DFT results

With WC, we obtain for a freestanding sheet of GeS (uniaxially strained by +1.5% along a shortest lattice vector) a calculated electronic band gap of 1.68 eV.
With PET-OMat-S+D3(BJ) (machine-learned potential), we obtain for TiSiC2 [R3m] (-1.5% biaxial strain in the (0001) plane) (remark: without LO-TO splitting) an ω_max(Γ) of 770 1/cm.
In experiments on Sn (I41/amd) at ambient pressure, the volume is 27.06 Å³/atom (298 K, diffraction). With PBE+D3(BJ), we obtain for Sn [Pm-3m] (at 1 GPa) a V/N of 27.6 Å³/atom.
Calculations on GeSi3C3Sn [Pm, no. 6] with DFT-PBEsol yield a calculated electronic band gap of 0.00 eV.
Calculations on Ga6PAs4Sb [R3, no. 146] with PET-OMAD-S (machine-learned potential) (remark: without LO-TO splitting) yield an ω_max(Γ) of 339 1/cm.
With DFT-PBE, we obtain for Pb3Zr2TiO9 [Pm, no. 6] ((010) plane strained biaxially by +1.6%) a V/N of 14.8 Å³/atom.
Calculations on NaTm4CrO8 [Cmmm, no. 65] with PBE+U yield a formation energy per atom of -3.14 eV per atom.
Calculations on a freestanding sheet of CrSBr (uniaxial strain εyy = +2.4%, y in-plane and ⊥ shortest lattice vector) with DFT-r2SCAN yield a maximum spin magnetic moment on a single atom of 3.072 Bohr magnetons, a strain energy per atom of 5.094 meV/atom and a uniaxial stress (tension positive) of 2.394 N/m.
Calculations on a freestanding sheet of WSSe (in-plane εxx = εyy = -1.2%) with DFT-PBEsol (remark: doubtful) yield a CBM depth below vacuum of 3.99 eV.
With PBE+D3(BJ), we obtain for ZnHgI4 [P-4m2, no. 115] a hole effective mass mh* harmonically averaged over directions of 0.567 m_e.
Calculations on SrTlMnO4 [P2_12_12_1, no. 19] with PBE+U yield a V/N of 16.3 Å³/atom.
Calculations on CsInCl4 [P4_2/nmc, no. 137] with DFT-HSE06 yield a calculated min. direct gap of 5.302 eV.
Calculations on PtPd2CoSi4 [Pm, no. 6] with MACE-MPA-0 (machine-learned potential) yield a V/N of 14.1 Å³/atom.
With DFT-HSE06, we obtain for Sr2TiMoO6 [I4/m, no. 87] ((110) plane strained biaxially by -1%) a maximum spin magnetic moment on a single atom of 0.909 Bohr magnetons.
Calculations on InGa5N6 [P3m1, no. 156] ((0001) plane strained biaxially by +1.5%) with DFT-r2SCAN yield a V/N of 12.4 Å³/atom.
With DFT-PBEsol, we obtain for GeSiO4 [Cmmm] (+2% biaxial strain in the (001) plane, other dimensions held) a frequency of the lowest Γ-point optical mode (negative values denote imaginary frequencies) of 191.6 1/cm, a one-third of the trace of the high-frequency dielectric tensor of 3.988 and an orientationally averaged refractive index in the long-wavelength limit of 1.997.
Calculations on Zr2Ti2Hf3Si5 [C2, no. 5] (at 6 GPa) with DFT-r2SCAN yield a maximum distance from Si to its first-shell neighbors of 3.568 angstrom and a ΔV/V0 of -4.287 %.
Calculations on Mg2CdZnO4 [P3m1] (+2.25% shear strain between [1-100] and [0001]) with RPBE yield a calculated min. direct gap of 1.111 eV.
With DFT-PBE, we obtain for BaZrTe3 [P6_3/mmc, no. 194] a DOS within ~0.2 eV of EF of 0.405 states/eV per atom.
With DFT-PBE, we obtain for AuNiSn2 [R3, no. 146] a formation energy per atom of -0.19 eV per atom.
Calculations on Cs3As [Fm-3m, no. 225] with DFT (LDA) yield a hole effective mass mh* harmonically averaged over directions of 0.587 m_e.
Experimentally, unstrained SiC (4H, P63mc) has a density of 3.21 g/cm³. Experimentally, unstrained SiC (8H, P63mc) has a = 3.079, c = 20.147 Å (300 K). With DFT-PBE, we obtain for 8H-SiC ((0001) plane strained biaxially by -0.8%) a lattice constant a of 3.075 angstrom, a length of lattice vector c of 20.31 angstrom, a volumetric mass density of 3.202 g cm⁻³, an average nearest-neighbor distance ⟨dNN⟩ of 1.887 angstrom, a shortest Si–neighbor distance in the first coordination shell of 1.886 angstrom and a maximum distance from Si to its first-shell neighbors of 1.904 angstrom.
Calculations on NaPdPSe4 [I4/mcm, no. 140] (-1.5% biaxial (100) strain at constant perpendicular cell length) with PBE0@PBE yield a calculated electronic band gap of 2.23 eV.
Calculations on Ni2Cu [I4/mmm, no. 139] with MACE-MPA-0 (machine-learned potential) yield a formation energy per atom of 0.02 eV per atom.